Computed values

[PW91] hcp Tc, (0001) surface, 4.4 Å film (remark: doubtful: it includes the strain energy of another functional's geometry): surface energy γ = 2.22 J/m2
[HSE06] Sn2Ge2Te3Se in Cm: calculated electronic band gap = 0.32 eV
[PBE] HfZrCN in Pmn21, neutral Zr-on-Hf antisite, 32-atom cell, from the pure elements: formation energy = 0.01 eV
[MACE-MPA-0 (machine-learned potential)] clinopyroxene MgGeO3 in C2/c: V/N = 11.3 Å3/atom; vs experiment: volume 10.88 Å³/atom (293 K, diffraction)